With PBE, we obtain for the (100) face of tetragonal CuScP2 (P4/nmm) (d_slab = 7.2 Å) a vacuum work function of 4.2 eV.
With HSE06@PBE, we obtain for a free-standing 2D crystal of orthorhombic Ge2SSe (Pmc21) (2L) a computed energy gap of 1.7 eV. In experiments on bulk Ge2SSe (alloy, Pnma), the band gap is 1.38 eV (polarised absorption and photoreflectance).
Calculations on the (101) face of tetragonal ZrO2 (d_slab = 11.8 Å) with r2SCAN yield an E_vac − E_CBM of 2.9 eV. Measurements on ZrO2 (phase not stated) find an electron affinity of 2.5 eV.
Calculations on monoclinic GeSiN2O (P21) with PET-OMat-S (machine-learned potential) yield a cell volume per atom of 13 Å^3/atom.
With PBEsol, we obtain for monoclinic SnZn2SiN4 (Pc) a conduction-band effective mass of 0.20 m_0.
Calculations on Sn2S3Te (Imm2) with PBEsol yield a computed energy gap of 0.0 eV.
With PBE, we obtain for the (001) surface of orthorhombic NiGe (Pnma) (8.6 Å film) a vacuum work function of 4.4 eV.
Calculations on cubic perovskite SnRbI3 with PBE yield a cell volume per atom of 49 Å^3/atom. In experiments on SnRbI3 (Pnma), the volume is 41.84 Å³/atom (diffraction).